Calculated properties

| compound | space group | system | functional | remark | result | observed |
|---|---|---|---|---|---|---|
| Ru2CoPt4Cu | P4/mmm | -1% biaxial strain in the (001) plane | rVV10 | - | net spin moment 0.6 μB per atom | - |
| Cs2CaClI3 | #71 | - | mBJ | - | calculated energy band gap 5.1 eV | - |
| C10Br8 | #14 | - | LDA | - | electron band mass 1.39 m₀ | - |
| MoCu3 | #59 | - | optB88-vdW | - | calculated energy band gap 0.0 eV | - |
| CO2 | #136 | - | SevenNet-l3i5+D3(BJ) (machine-learned potential) | - | atomic volume 14 Å³ per atom | CO2 (Pa-3): volume = 14.82 Å³/atom (150 K, diffraction) |
| FeNiF6 | R-3 | at 8 GPa | r²SCAN | - | net spin moment 0.8 μB per atom | - |
| CuAlSe2 | #84 | - | GGA-PBEsol | - | hole effective mass (harmonic mean over directions) 0.795 m₀; Voigt–Reuss–Hill shear modulus 6.32 GPa; modulus of elasticity (Hill average) 16.45 GPa; stiffness matrix element C11 19.90 GPa; stiffness matrix element C12 12.01 GPa | - |
| Li3TaSe4 | #121 | - | GGA-PBEsol | - | calculated energy band gap 2.2 eV | - |
| Tl2TiFCl4 | P4/mmm | - | HSE | - | largest local magnetic moment (spin contribution) 0.879 Bohr magnetons | - |
| Ti5Mo4 | P-3m1 | +1.2% biaxial strain in the (10-10) plane | HSE | - | calculated energy band gap 0.0 eV | - |
| Ga4Se3S | #8 | strained +1.5% in shear between [010] and [100] | r2SCAN+D3(BJ) | - | hole effective mass (harmonic mean over directions) 0.359 m₀; E_strained − E_unstrained 0.191 meV atom⁻¹; stress in shear 0.165 GPa | - |
| NiTaF6 | #12 | - | r2SCAN+rVV10 | doubtful: the gap is so narrow that the bands may be inverted | electron band mass 2.74 m₀ | - |
| CoAu5In2Bi2 | #156 | at 1 GPa | GGA-PBEsol | - | atomic volume 21 Å³ per atom | - |
| Ba5Ga5Sn | #187 | +1.2% (0001) biaxial strain | HSEsol+SOC | - | near-Fermi-level density of states (DOS, window half-width ≈ 0.4 eV) 0.319 states/eV per atom | - |
| SmO2 | #12 | - | mTASK | - | largest local magnetic moment (spin contribution) 4.954 Bohr magnetons | - |
| Hf3AlN2 | #71 | - | vdW-DF-cx | - | near-Fermi-level density of states (DOS, window half-width ≈ 0.2 eV) 0.301 states/eV per atom | - |
| Ga3AlN2As2 | #6 | - | HSE | doubtful: it includes the strain energy of another functional's geometry | formation enthalpy -0.4 eV atom⁻¹ | - |
| cubic K2GeF6 | - | - | r²SCAN | - | bulk modulus B0 26 GPa | - |
| Mn2Li3Au3 | #47 | - | LDA | not the ground state; doubtful: it includes the strain energy of another functional's geometry | formation enthalpy 0.0 eV atom⁻¹ | - |
| Ca4Mn3Zn | #25 | - | AM05 | - | formation enthalpy 0.5 eV atom⁻¹ | - |
| weberite-type La3NbO7 | #62 | - | LDA | - | calculated energy band gap 3.1 eV | La3NbO7 (phase not stated): band gap = 3.9 eV (powder) |
| Ga2Al2N3Sb | #8 | - | PET-OMAD-S (machine-learned potential) | without LO-TO splitting | highest optical phonon frequency at Γ 850 cm^-1 | - |
| MgIrNiGa | #216 | - | HSE | - | formation enthalpy -0.5 eV atom⁻¹ | - |
| In2Al3AsP4 | R3m | +0.8% biaxial strain in the (0001) plane | HSE | - | lattice parameter along the a axis 4.045 Å; lattice parameter c 49.18 Å; crystal density 3.641 g/cc; average nearest-neighbor distance 2.429 Å; shortest bond length from In to its first coordination sphere 2.513 Å; maximum first-shell bond length around indium 2.560 Å | - |
| Ga8Te5Se3 | #6 | Pm site ordering, fraction of unlike pairs = 47% | LDA | doubtful: it includes the strain energy of another functional's geometry | formation enthalpy -0.4 eV atom⁻¹ | - |
| ZnAg2SnS4 | #23 | - | r²SCAN | - | hole effective mass (harmonic mean over directions) 0.520 m₀ | - |
| ScZrP2 | #166 | - | MACE-MPA-0 (machine-learned potential) | - | bulk modulus B0 109 GPa | - |
| SiAsS3 | #12 | - | rev-vdW-DF2 | - | electron band mass 0.53 m₀ | - |
| Zr2AgAuZn4 | #38 | - | r²SCAN | - | atomic volume 17 Å³ per atom | - |
| NaCl-type SnTe | - | under uniaxial strain of +1% in the [111] direction | M06-2X | - | calculated lowest direct band-gap energy E_dir 2.256 eV; median energy of optical transitions 3.765 eV | unstrained SnTe (NaCl type, Fm-3m): band gap = 0.18 eV (300 K) |
| Ti3MoIr2 | #164 | - | r²SCAN | - | near-Fermi-level density of states (DOS, window half-width ≈ 0.4 eV) 0.277 states/eV per atom | - |
| TaMo3Se7Te | #156 | - | SevenNet-l3i5 (machine-learned potential) | doubtful: it includes the strain energy of another functional's geometry | formation enthalpy -0.6 eV atom⁻¹ | - |